Computed values

crystal; space group; system; method; remark; result; experimental value
antiferroelectric orthorhombic PbHfO₃; -; -; HSE06; of the electrons alone, at long wavelengths; "refractive index n 2.27; birefringence Δn 0.0370"; -
Heusler Pd₂TiSn; Fm3̄m; -; vdW-DF3-opt2; -; total magnetic moment per atom 0.00 μ_B/atom; -
double perovskite Ca₂AlTaO₆; -; -; HSE06+D3; -; "lattice parameter a 5.314 Å; cell length b 5.379 Å; cell length c 9.217 Å; ∠(a, c) 125.06 degrees"; -
ZnCo2O4; Fd-3m; -; RPBE; the highest of several; wavenumber of the LO mode at the zone centre 609 cm⁻¹; -
CaMg₂Bi₂; P3̄m1; -; MS2; -; formation energy -0.55 eV/atom; -
half-Heusler TiNiSn; -; -; LAK; -; formation energy -0.42 eV/atom; -
cubic GaN; -; -; BLYP; without LO-TO splitting; highest-frequency Γ mode without LO–TO splitting 498 cm⁻¹; highest zone-centre phonon 552 cm⁻¹
Fe₂B₂O₅; P1̄; using the r2SCAN+U-optimized structure; HISS; -; theoretical Eg^dir 5.26 eV; band gap 3.6 eV (absorption edge from diffuse reflectance)
D024 TiNi₃; -; -; GGA-PBE; -; "elastic modulus C33 361 GPa; elastic modulus C44 84.6 GPa; elastic modulus C66 102 GPa"; -
K2NiF4-type Ba₂ZrS₄; -; -; r2SCAN+rVV10; -; cell volume per atom 27.7 A^3/atom; -
BaNd2ZnO5; I4/mcm; -; revPBE+D3; -; "lattice parameter a 6.766 Å; cell length c 11.596 Å"; a = 6.76, c = 11.546 Å (tetragonal, x-ray powder Rietveld refinement)
SiI4; Pa-3; -; vdW-DF3-opt2; -; lattice parameter a 11.722 Å; a = 12.01 Å (cubic)